monoclinic La₆As₂PSb₃ [C2/m, no. 12] / DFT (PBEsol) / volume 30.6 Å³/atom
hexagonal NbW₄RuC₆ [P6̄m2, no. 187] / DFT (PBEsol) (remark: doubtful) / electron-phonon coupling constant λ 0.401
monoclinic SrCa₃Sn₂O₈ [Pm, no. 6] / DFT (PBEsol) (remark: doubtful) / hole mass (harmonic mean over directions) 2.365 m_e
triclinic Ta₂CoRh₃ [P1̄, no. 2] / DFT (PBEsol) / calculated band gap 0.00 eV
rhombohedral Pb₃Si₅Ge₈ [R3m, no. 160] / SG4 / calculated band gap 0.00 eV
trigonal Ga₃AlN₄ [P3m1, no. 156], (0001) biaxial strain, ε = -1.2% / PET-MAD-S 1.6 (machine-learned potential) / volume 10.9 Å³/atom
Al2CO [R-3m] / HSE06 hybrid DFT / volume 9.9 Å³/atom
L10 AuCu / TASK / calculated band gap 0.00 eV
monoclinic CsKP₂O₄ [C2, no. 5] / DFT-LDA / energy of formation -1.90 eV/atom
monoclinic Fr₂Li₃Br₅ [C2/m, no. 12] / r2SCAN meta-GGA / hole mass (harmonic mean over directions) 1.330 m_e / highest zone-centre vibration of the computed cell 342.3 cm⁻¹
hexagonal Mg₂AgAl [P6₃/mmc, no. 194] / DFT (PBEsol) / elastic constant C33 116.8 GPa / elastic constant C44 24.38 GPa / Poisson's ratio (Hill average) 0.265 / longitudinal speed of sound in a polycrystal 5.308 km/s / transverse speed of sound in a polycrystal 3.001 km/s / elastic Debye temperature 372.2 K
Ruddlesden-Popper Sr₂TiO₄ [I4/mmm, no. 139] / r2SCAN+D3(BJ)-ATM / static permittivity 53.3; vs expt.: static permittivity 42 (polycrystal, microwave dielectric measurement)
tetragonal Fe₅Ni [P4/mmm, no. 123] / HISS (remark: not the ground state) / volume 12.4 Å³/atom
orthorhombic In₄NP₂As [Pmm2, no. 25] / DFT (PBEsol) / density of states within about 0.4 eV of the Fermi level 0.048 states/eV per atom / shear modulus (Hill average) 32.05 GPa / Young's modulus (Hill average) 83.83 GPa / Poisson's ratio (Hill average) 0.308 / Vickers hardness (empirical estimate) 4.840 GPa / longitudinal speed of sound in a polycrystal 4.586 km/s
Ba3OS2 [P-3m1], +2.4% uniaxial strain along [1-100], other dimensions held / MACE-MPA-0 (machine-learned potential) (remark: without LO-TO splitting) / top optical phonon 293 cm-1
Be2PN3 [Cmc21] / r2SCAN meta-GGA / calculated smallest direct gap 5.769 eV
NaLiNi2O4 [P-1] / BEEF-vdW / volume 9.7 Å³/atom
monoclinic PdPbS₄ [C2/m, no. 12] / r2SCAN+D3(BJ) (remark: without LO-TO splitting) / top optical phonon 324 cm-1
Ba3Bi2 [P-3m1], on the lattice of Sr3Bi2 / HSE06 hybrid DFT / lowest optical phonon at the zone centre (negative if imaginary) 54.11 cm⁻¹
rhombohedral HfS₂ [R3̄m, no. 166], at 0.5 gigapascals / GW (G0W0 from r2SCAN) / calculated band gap 2.10 eV; vs expt.: HfS2 (phase not stated) at ambient pressure: band gap 2.0 eV (bulk)
2H-SnS₂, ε_[112̄0] = +1.6%, uniaxial / HSE06+D3(BJ) / calculated smallest direct gap 2.813 eV / energy relative to the unstrained cell 2.185 meV/atom / uniaxial stress, positive in tension 1.998 GPa; vs expt.: unstrained SnS2 (CdI2 type, P-3m1): smallest direct gap 2.88 eV (single crystal, forbidden direct transitions, optical absorption)
tetragonal CaRuO₄ [I4₁/a, no. 88] / r2SCAN meta-GGA / volume 12.9 Å³/atom
tetragonal Rb₄TlBr₅ [I4, no. 79] / r2SCAN meta-GGA / mean electron mass 0.63 m_e
tetragonal ZnAgCu [I4mm, no. 107] / r2SCAN meta-GGA / calculated band gap 0.00 eV
FePtNi [I4mm] / r2SCAN meta-GGA / bulk modulus 214 GPa
trigonal RbGaPH [P3m1, no. 156] / PET-MAD-S 1.6 (machine-learned potential) / bulk modulus 41 GPa
rhombohedral Sr₂RuGa [R3m, no. 160], at 4.5 gigapascals / HSE06 hybrid DFT / lowest optical phonon at the zone centre (negative if imaginary) 82.35 cm⁻¹
Ti3TaIn2 [P-3m1] / DFT (PBEsol) / phonon-limited resistivity at 300 K 45.1 μΩ cm
rhombohedral Cd₃Zn₂STe₄ [R3m, no. 160] / DFT (PBEsol) (remark: doubtful) / lattice thermal conductivity along the c axis at 300 K 2.720 W/(m K)
rhombohedral TiTa₃Zr₂N₆ [R32, no. 155] / DFT (PBEsol) / elastic constant C33 611.4 GPa / elastic constant C44 144.1 GPa / Poisson's ratio (Hill average) 0.263 / longitudinal speed of sound in a polycrystal 7.021 km/s / transverse speed of sound in a polycrystal 3.983 km/s / elastic Debye temperature 598.9 K
tetragonal In₂SbAs [P4/mmm, no. 123] / r2SCAN meta-GGA / calculated band gap 0.00 eV; vs expt.: InAs0.50Sb0.50 (alloy, zinc blende, F-43m): band gap 0.11 eV (film, 5 K, magneto-infrared transmission)
tetragonal Fe₆SnGe [P4/mmm, no. 123], lattice fixed to that of Fe₆AlGe / r2SCAN+rVV10 / density of states within about 0.2 eV of the Fermi level 0.459 states/eV per atom / spin polarisation near the Fermi level -4.45 % / largest spin moment on one atom 2.632 μB